Computed values

With DFT-PBEsol, we obtain for I substituting for Br in Cs2CuBrCl6 (I4/mmm) (1 in 4) a substitution energy of -0.23 eV.
With r2SCAN+D3(BJ), we obtain for a sheet of Sn2PtS6 (R-3) (2 layers) a cleavage energy of 0.33 J/m².
Calculations on tetragonal Rb2ZrBr6 (I4/m, no. 87) with evGW@r2SCAN yield a calculated widest gap near the Fermi level of 5.858 eV and a calculated gap between filled and empty levels of 5.858 eV.
With DFT-HSE06, we obtain for the (110) surface of Al2SiSe (I-42d) (10.1 Å film) a calculated band gap of 1.10 eV.
With DFT-PBEsol, we obtain for Zn substituting for Al (site 2 of 2) in Sc3In3Al2N8 (P3m1) (1 in 4) a net spin moment of the cell of 1 μB and a largest spin moment on one atom of 0.190 μB.
With SCAN+rVV10, we obtain for tetragonal Sc4ZrAg5 (P4/mmm, no. 123) a density of states within about 0.2 eV of the Fermi level of 0.836 states/eV per atom.
Calculations on a (100)-oriented surface of tetragonal LaTi2Rh2 (I4/mmm, no. 139) (8.5 Å film) with WC yield a density of states within about 0.2 eV of the Fermi level of 1.337 states/eV per atom.
Calculations on a (010)-oriented surface of orthorhombic MnSbS2Cl (Pnma, no. 62) (5.7 Å film) with DFT-PBEsol (remark: not the ground state) yield an ionization potential of 4.56 eV.
With DFT-PBEsol, we obtain for a (11-20)-oriented surface of rhombohedral KTlI2 (R-3m, no. 166) (9.8 Å film) a calculated band gap of 2.97 eV.
Calculations on a (010)-oriented surface of marcasite-type CoSe2 (14.3 Å film) with DFT-r2SCAN yield a density of states within about 0.2 eV of the Fermi level of 0.485 states/eV per atom.
With AM05, we obtain for monoclinic Ca2CoC2N2 (C2/c, no. 15) a density of states within about 0.4 eV of the Fermi level of 0.297 states/eV per atom.
Experiment gives Sr3NBi (Pm-3m) a band gap of 0.89 eV (powder, diffuse reflectance). Calculations on hexagonal Sr3NBi (P6_3/mmc, no. 194) with DFT-HSE06 yield a calculated smallest direct gap of 0.844 eV.
With HSEsol, we obtain for a (10-10) surface slab of Sc6Zr2Ag (about 15 Å thick (on the ordered crystal's own axes), with Hf for the outermost Sc) a calculated band gap of 0.00 eV.
With DFT-HSE06, we obtain for a (001)-oriented surface of monoclinic Ti5O2 (C2/c, no. 15) (10.7 Å film) (remark: doubtful: it includes the strain energy of another functional's geometry) a surface energy of 2.22 J/m².
With DFT-r2SCAN, we obtain for monoclinic In3GaS4 (P2/m, no. 10) a lattice constant a of 4.780 Å, a lattice constant b of 3.875 Å and a lattice constant c of 20.77 Å.
Calculations on a (111)-oriented surface of cubic VCr (Fd-3m, no. 227) (6.6 Å film) with DFT-HSE06 yield a density of states within about 0.2 eV of the Fermi level of 0.657 states/eV per atom.
With DFT (LDA), we obtain for tetragonal YScRhPt (P4mm, no. 99) (remark: doubtful) a density of states within about 0.2 eV of the Fermi level of 0.492 states/eV per atom and a mean Fermi velocity of 5.583 10⁵ m/s.
With DFT-HSE06, we obtain for Ga7As5Sb2 (Cm) a calculated widest gap near the Fermi level of 0.309 eV and a calculated gap between filled and empty levels of 0.309 eV.
Calculations on a neutral Mn vacancy in Na2MnSnO4 (P2/m) (32-atom cell) with DFT-PBEsol yield a density of states within about 0.4 eV of the Fermi level of 0.086 states/eV per atom, a spin polarisation near the Fermi level of 63.83 %, a net spin moment of the cell of 12.79 μB and a largest spin moment on one atom of 4.051 μB.
With TM, we obtain for monoclinic BaIrO3 (C2/c, no. 15) (remark: doubtful: it includes the strain energy of another functional's geometry) a formation energy of -1.70 eV per atom.
Calculations on a (010)-oriented surface of monoclinic Sc5MoN6 (C2/m, no. 12) (4.7 Å film) with PET-OMat-S (machine-learned potential) yield a surface energy of 2.48 J/m².
With DFT-PBEsol, we obtain for neutral C_i in tetragonal CoPtPdNi (I-4m2, no. 119) (32-atom cell) (remark: doubtful) a net spin moment of the cell of 23.3 μB.
With DFT-r2SCAN, we obtain for monoclinic Lu2Sc4Zn5Si (C2/m, no. 12) a mean distance from Sc to its 8 nearest neighbours of 2.919 Å and a mean distance from Lu to its 8 nearest neighbours of 2.913 Å.
Calculations on Re substituting for Te (3-fold site) in GeAs2Te4 (R-3m) (1 in 16) with rVV10 (remark: doubtful) yield a substitution energy of 1.85 eV.